{"formula": "Cl1 Hf1 S2 Tl1", "sg": "P2_1/m", "case": "ε_[010] = -3%, uniaxial", "xc": "HISS", "theoretical electronic band gap [eV]": 2.50}
{"formula": "NbTiAl", "sg": "Imma", "xc": "DFT (LDA)", "remark": "doubtful: it includes the strain energy of another functional's geometry", "formation energy per atom [eV per atom]": -0.14}
{"formula": "In2 La1 Mg1 Zn1", "sg": "I4mm", "xc": "DFT-PBEsol", "compression modulus [GPa]": 56}
{"formula": "C1 Hf1 Ti1", "sg": "Pmn2_1", "xc": "PET-OMat-S (machine-learned potential)", "volume per atom [Å3/atom]": 14.9}
{"formula": "Hf2AlN MAX phase", "sg": "P63/mmc", "xc": "r2SCAN+SOC", "DOS near EF (about ±0.2 eV) [states/eV per atom]": 0.331}
{"formula": "As2 Sr3", "sg": "P-3m1", "xc": "DFT-PBEsol", "harmonic mean of the directional hole effective masses [m_e]": 0.253, "shear modulus (VRH average) [GPa]": 17.29, "Young's modulus (Voigt–Reuss–Hill average) [GPa]": 44.69, "second-order elastic constant C11 [GPa]": 67.58, "second-order elastic constant C12 [GPa]": 30.91}
{"formula": "Pt3Cu2Ge", "sg": "Cmmm", "case": "on the lattice of Ni3Cu2Ge", "xc": "DFT-PBEsol", "remark": "without LO-TO splitting", "top zone-centre optical mode [cm^-1]": 348}
{"formula": "As2 Cd1 Sn1", "sg": "P-4m2", "xc": "DFT-PBEsol", "remark": "without LO-TO splitting", "top zone-centre optical mode [cm^-1]": 220}
{"formula": "Cd2 Mg1 Se4 Zn1", "sg": "R3m", "xc": "SevenNet-0 (machine-learned potential)", "lowest zone-center optical phonon frequency (negative if imaginary) [cm^-1]": 30.86}
{"formula": "As1 P1 Sc2 Se8", "sg": "P1", "xc": "DFT (LDA)", "remark": "doubtful: the gap is so narrow that the bands may be crossed or inverted", "theoretical electronic band gap [eV]": 0.13}
{"formula": "AuCuGa2Te2Se2", "sg": "C2", "xc": "DFT (LDA)", "maximum zone-centre vibrational frequency of the computational cell [cm^-1]": 245.0}
{"formula": "C4 Si2 Ta1 Ti1", "sg": "P3m1", "xc": "rVV10", "theoretical electronic band gap [eV]": 0.00}
{"formula": "Mg1 Ni2 Zr1", "sg": "Fm-3m", "xc": "DFT-HSE06", "remark": "without LO-TO splitting", "top zone-centre optical mode [cm^-1]": 296}
{"formula": "TiAl3-type TaPd3", "case": "(001) biaxial strain, ε = +1.5%", "experiment": "unstrained TaPd3 (TiAl3 type (DO22), I4/mmm): a = 3.89 Å", "xc": "DFT-r2SCAN", "a [Å]": 3.954, "lattice parameter c [Å]": 7.877, "density [g/cm3]": 13.49, "mean nearest-neighbour distance [Å]": 2.790, "minimum first-shell distance around Pd [Å]": 2.790, "longest Pd bond length in the first coordination shell [Å]": 2.796}
{"formula": "GeO2", "sg": "C2", "experiment": "GeO2 (P42/mnm): volume 9.22 Å³/atom (diffraction)", "xc": "DFT-PBEsol", "volume per atom [Å3/atom]": 16.3}
{"formula": "Ba2 O1 Po1", "sg": "P4/nmm", "xc": "AM05", "orientationally averaged electronic relative permittivity εr,∞": 5.957, "n∞ (orientational average)": 2.441, "optical birefringence (extraordinary minus ordinary)": -0.137}
{"formula": "Mg4ScAg", "sg": "P4/mmm", "xc": "DFT-r2SCAN", "lowest zone-center optical phonon frequency (negative if imaginary) [cm^-1]": 83.56}
{"formula": "As1 F5 O1 Rb2", "sg": "I4mm", "case": "(110) biaxial strain, ε = -1%", "xc": "DFT-r2SCAN", "volume per atom [Å3/atom]": 17.2}
{"formula": "ordered In3Se0.5S1.5", "sg": "Pm", "xc": "PET-OMAD-S (machine-learned potential)", "aggregate shear-wave velocity VS [km/s]": 1.565, "Debye temperature from elastic wave velocities [K]": 180.8}
{"formula": "α-Sn", "sg": "Fd-3m", "case": "+6.75% shear strain between [110] and [001]", "experiment": "unstrained Sn (α, Fd-3m): band gap 0.0 eV (300 K)", "xc": "DFT-HSE06", "theoretical electronic band gap [eV]": 0.00}
{"formula": "beta-Bi2Ti4O11", "case": "+1% strain along [010], no Poisson relaxation", "xc": "DFT-PBEsol", "lowest zone-center optical phonon frequency (negative if imaginary) [cm^-1]": -43.38}
{"formula": "Cu1 Hf1 Ni1", "sg": "I4mm", "case": "same cell size and shape as HfPdNi", "xc": "DFT-r2SCAN", "resistivity ρ at 300 K [μΩ cm]": 19.7}
{"formula": "Br3 I3 Li2 Te1", "sg": "Cm", "xc": "rVV10", "remark": "doubtful", "electron effective mass [m_e]": 0.60}
{"formula": "ordered Mg0.5Zn0.5O", "sg": "R3m", "case": "+2% equibiaxial strain in (0001), other strain components zero", "xc": "rigid-ion Morse (force field)", "E_strained − E_unstrained [meV per atom]": 8.831, "half-trace of the in-plane stress tensor (compression negative) [GPa]": 5.690}
{"formula": "CrAu3", "sg": "Pm-3m", "xc": "DFT-r2SCAN", "lowest zone-center optical phonon frequency (negative if imaginary) [cm^-1]": 80.06}
{"formula": "orthorhombic MgSiN2", "sg": "Pna2_1", "case": "(100) biaxial strain, ε = +1.5%", "experiment": "MgSiN2 (Pna21): smallest direct gap 6.35 eV (film, optical transmittance)", "xc": "MS-PBEl", "theoretical lowest direct band-gap energy E_dir [eV]": 4.671}
{"formula": "C6 Ge1 Si5", "sg": "P3m1", "case": "same cell size and shape as SnSi5C6", "xc": "evGW0@PBEsol", "theoretical electronic band gap [eV]": 2.56}
{"formula": "As1 Ba1 Pd1", "sg": "P-6m2", "xc": "DFT-r2SCAN", "theoretical electronic band gap [eV]": 0.00}
{"formula": "SiO2", "sg": "C2221", "experiment": "SiO2 (amorphous): band gap 8.8 eV (photoconductivity threshold taken as the gap)", "xc": "DFT (LDA)", "theoretical electronic band gap [eV]": 5.49}
{"formula": "Mg3CdO4", "sg": "Pmmm", "case": "on the lattice of Mg3ZnO4", "xc": "DFT-PBEsol", "theoretical lowest direct band-gap energy E_dir [eV]": 3.340}
{"formula": "B4 Ni1", "sg": "R-3m", "xc": "DFT-HSE06", "DOS near EF (about ±0.2 eV) [states/eV per atom]": 0.102}
{"formula": "ordered InTe0.5S0.5", "sg": "Pmn2_1", "case": "+2% strain along [001], no Poisson relaxation", "xc": "DFT-PBEsol", "remark": "doubtful: it relaxed to a cell whose proportions differ from the given one's by over 8%; without LO-TO splitting", "top zone-centre optical mode [cm^-1]": 272}